Simulation summary

- V4Zn2O [P4/mmm], no spin: r2SCAN meta-GGA volume per atom 12 Å³ per atom
- CoCuScZr [#216]: GGA-PBE volume per atom 16 Å³ per atom
- copper(II) sulfide (CuS) [#129]: r2SCAN+rVV10 volume per atom 17 Å³ per atom [lab value: CuS (P63/mmc): volume = 17.01 Å³/atom (diffraction)]
- FeOSSr [#24]: r2SCAN meta-GGA volume per atom 19 Å³ per atom
- Lu5IrSb3 [P63/mcm]: r2SCAN meta-GGA volume per atom 24 Å³ per atom
- NaScF4 [P2/c]: r2SCAN meta-GGA volume per atom 13 Å³ per atom [lab value: NaScF4 (P31): volume = 12.50 Å³/atom (293 K, diffraction)]
- Au₃RbS₂ [#164]: r2SCAN meta-GGA volume per atom 28 Å³ per atom
- rubidium metatitanate (Rb₂TiO₃) [#12], spin-restricted: r2SCAN+U volume per atom 20 Å³ per atom